Calculated properties

Mn2B (dimanganese boride) (space group I4/mcm), -1% biaxial strain in the (100) plane
functional: PBEsol
volume: 8.4 Å³/atom
experimental value: unstrained Mn2B (I4/mcm): volume = 9.29 Å³/atom (diffraction)

Ag2MgSiTe4 (space group I-42m)
functional: HSE06
calculated smallest direct gap: 1.428 eV

SrCa2O3 (space group Immm)
functional: rigid-ion Morse (force field)
bulk modulus: 77 GPa

Sr4PtAu (space group P4/mmm)
functional: PBEsol
remark: without LO-TO splitting
highest zone-center phonon frequency: 143 cm-1

WHfVO6 (space group P312)
functional: HSE06
remark: not the ground state
largest spin moment on one atom: 2.308 μB

GaAs (gallium(III) arsenide) (space group P63/mmc)
functional: LDA
density of states within about 0.2 eV of the Fermi level: 0.416 states/eV per atom

Pt5Se6Te4 (space group P3m1), at 0.5 GPa
functional: rVV10
remark: without LO-TO splitting
highest zone-center phonon frequency: 189 cm-1

ScTiMn4 (space group F-43m)
functional: mBEEF
remark: doubtful
volume: 13.4 Å³/atom

CsNaZn2Sb2 (space group P-3m1)
functional: vdW-DF3-opt2
calculated smallest direct gap: 0.404 eV

Cs2Sn2Cl5I (space group Amm2), +2% biaxial strain in the (001) plane
functional: HSE06
remark: without LO-TO splitting
highest zone-center phonon frequency: 267 cm-1

TiNbAu (space group P4/nmm), at 4 GPa
functional: HSE06
lowest optical phonon at the zone centre (negative if imaginary): 90.20 cm⁻¹

HfZrZn2 (space group Fm-3m)
functional: LDA
formation energy: -0.22 eV/atom

LaBiAl2O6 (space group Imm2), +3% uniaxial strain along [100]
functional: RS-DDH+SOC
calculated smallest direct gap: 4.902 eV

Ti2WRh (space group P4/mmm)
functional: HSE06
remark: without LO-TO splitting
highest zone-center phonon frequency: 331 cm-1

Sc3Ir2Zn (space group P4/mmm)
functional: HSE06
lowest optical phonon at the zone centre (negative if imaginary): 89.08 cm⁻¹

K2Ag2Cd2Se3S (space group P1)
functional: vdW-DF3-opt2
remark: doubtful: it includes the strain energy of another functional's geometry
formation energy: -0.65 eV/atom